First-principles data

Compound, Symmetry, Case, experiment, Functional, Remark, Result
AlAgZr, "I4mm, no. 107", -, -, r2SCAN, -, phonon-limited resistivity at 300 K 16 μΩ cm
In3BP4, "P-4m2, no. 115", -, -, PBEsol, -, computed band gap 0.2 eV
ZrHf4N4, "I4/m, no. 87", -, -, SevenNet-l3i5 (machine-learned potential), -, formation energy -1.6 eV/atom
Hg3SnSeTe3, "R3m, no. 160", -, -, r2SCAN, doubtful: it includes the strain energy of another functional's geometry, formation energy -0.1 eV/atom
ZrSr6O8, "Fm-3m, no. 225", -, -, PET-OMAD-S (machine-learned potential), -, bulk modulus 91 GPa
OsNaF6, "R-3m, no. 166", -, -, vdW-DF-C09, -, lowest optical phonon at the zone centre (negative if imaginary) -67.02 cm⁻¹
antimony triselenide, "P-3m1, no. 164", -, "Sb2Se3 (Pnma): formation enthalpy -30.5 kcal/mol (298 K, high-temperature calorimetry)", HSE06+D3(BJ), -, formation energy -0.3 eV/atom
PbGe2Si5, "P3m1, no. 156", -, -, LDA, -, volume 22 Å³/atom
CuPtCaGe2, "I-4m2, no. 119", -, -, MS-PBEl, -, formation energy -0.6 eV/atom
PtTi3, "Pm-3n, no. 223", 4.5 GPa, "PtTi3 (A15, Pm-3n) at ambient pressure: a = 5.033 Å", r2SCAN, -, lattice constant a 4.980 Å; density 9.107 g/cm³; mean distance to the nearest neighbour 2.564 Å; shortest distance from Ti to its first shell of neighbours 2.490 Å; longest distance from Ti to its first shell of neighbours 3.050 Å; change in volume -2.491 %
In2Al4P3Bi3, P3m1, -, -, MACE-MPA-0 (machine-learned potential), doubtful: it relaxed to a cell whose proportions differ from the given one's by over 8%, elastic constant C44 11.65 GPa; Poisson's ratio (Hill average) 0.383; longitudinal speed of sound in a polycrystal 3.714 km/s; transverse speed of sound in a polycrystal 1.617 km/s; elastic Debye temperature 179.0 K
NaLaHfSnO6, R3, -, -, HSE06, -, computed band gap 6.0 eV
Nb2Ta2CN, "P3m1, no. 156", -, -, PBEsol, -, density of states within about 0.2 eV of the Fermi level 0.379 states/eV per atom
NbTeSe4, "C2/c, no. 15", -, -, HLE17, -, density of states within about 0.4 eV of the Fermi level 0.522 states/eV per atom
SnCdS2, "C2/m, no. 12", (001) in-plane biaxial strain of -1.2%, -, PBEsol, -, computed band gap 0.0 eV
chalcostibite CuSbS2, Pnma, +3% uniaxial strain along [100], "unstrained CuSbS2 (Pnma): smallest direct gap 1.45 eV (powder, diffuse reflectance)", DD-r2SCANH, -, computed smallest direct gap 1.465 eV
Al3ScC3, "P6_3/mmc, no. 194", -, -, PBEsol, -, formation energy -0.4 eV/atom
hcp Rb, P63/mmc, -, "Rb (Im-3m): band gap 0 eV (a metal, no gap)", PBEsol, -, computed band gap 0.0 eV
ordered ZrPTe0.5Se0.5, "Imm2, no. 44", -, -, BEEF-vdW, -, shear modulus (Hill average) 68.91 GPa; Young's modulus (Hill average) 167.2 GPa; Poisson's ratio (Hill average) 0.213; longitudinal speed of sound in a polycrystal 5.600 km/s; transverse speed of sound in a polycrystal 3.382 km/s; elastic Debye temperature 405.3 K
AgAu4Ti, "C2/m, no. 12", -, -, PBEsol, -, lowest optical phonon at the zone centre (negative if imaginary) 34.17 cm⁻¹
CaScSe2, R-3m, -, -, HSE06, -, computed band gap 0.0 eV
RuCo3GeSi3, "R3, no. 146", -, -, PET-OMat-S (machine-learned potential), -, elastic constant C44 95.04 GPa; Poisson's ratio (Hill average) 0.294; longitudinal speed of sound in a polycrystal 6.505 km/s; transverse speed of sound in a polycrystal 3.514 km/s; elastic Debye temperature 511.6 K
Sc3As2Bi, "P-3m1, no. 164", -, -, PBEsol, -, bulk modulus 82 GPa
Mo2VHf2, "R-3m, no. 166", [11-20] axis strained uniaxially by +2.4%, -, PBEsol, -, volume 17 Å³/atom
InRbI2, "C2/c, no. 15", -, -, DSH, -, computed band gap 3.6 eV
PbFe2Ba3S9, "P-3m1, no. 164", -, -, PBEsol, -, density of states within about 0.4 eV of the Fermi level 0.684 states/eV per atom; spin polarisation near the Fermi level -34.41 %; elastic constant C11 78.01 GPa; elastic constant C12 48.09 GPa; elastic constant C13 34.21 GPa; elastic constant C33 31.37 GPa
LaCO3F, P-62m, -, -, PBEsol, -, computed band gap 4.3 eV
Sn3Co2Mn, "Cmmm, no. 65", (100) in-plane biaxial strain of -1%, -, PET-OMat-S (machine-learned potential), -, "energy relative to the unstrained cell 2.422 meV/atom; mean in-plane stress, positive in tension -2.140 GPa"
Mo2SiC, "Imm2, no. 44", -, -, RPA@r2SCAN, -, formation energy 0.1 eV/atom
ordered Mg0.5Cd0.5Se, "I-42d, no. 122", -, -, HISS+SOC, -, highest zone-centre vibration of the computed cell 294.4 cm⁻¹
BaO3, "Aea2, no. 41", 2.5 GPa, -, r2SCAN, -, lowest optical phonon at the zone centre (negative if imaginary) 14.74 cm⁻¹; mean electronic relative permittivity 3.053; long-wavelength refractive index (mean over directions) 1.747
Ir2ZrSSe5, "Cm, no. 8", -, -, r2SCAN+rVV10, -, formation energy -0.7 eV/atom